Calculated properties

Q: What does GW (G₀W₀@PBE) give for zinc-blende CdTe in F-43m?
A: The computed smallest direct gap is 1.256 eV.
When CdTe (F-43m) is measured, the band gap is 1.5 eV (zinc blende).

Task: estimate the PET-OMAD-S (machine-learned potential) result for cubic Laves phase Au2Pb (biaxial ε∥ = +1.6%, (001) plane).
Answer: volume 21.0 Å³/atom
As measured, unstrained Au2Pb (Fd-3m) has a volume of 20.75 Å³/atom (diffraction).

Q: What does DFT-r2SCAN give for ordered Si1.5Ge0.5C in Imm2, No. 44?
A: The lattice constant a is 3.239 Å, the lattice constant b is 10.12 Å, the lattice constant c is 4.806 Å, the density is 3.815 g/cm³, the mean distance to the nearest neighbour is 1.984 Å and the shortest distance from Si to its first shell of neighbours is 1.917 Å.

Q: What does DFT (LDA) give for ordered Mg0.5Zn0.5In2O4 in F-43m, No. 216 (remark: doubtful: it includes the strain energy of another functional's geometry)?
A: The formation energy is -1.91 eV/atom.

Q: What does SCAN give for GaSb-I?
A: The volume is 28.4 Å³/atom.

Task: estimate the DFT (LDA) result for In3Ga2AlN6 in Cm, No. 8 (-0.5% [001] uniaxial strain).
Answer: electron effective mass 0.08 m_e

Q: What does vdW-DF-C09 give for Ru2CoPtSi8 in R3m, No. 160?
A: The formation energy is -0.35 eV/atom.

Q: What does DFT-PBE give for ordered SrZr0.25Ti0.75O3 in Pmmm, No. 47 (P = 2 GPa)?
A: The computed smallest direct gap is 2.157 eV.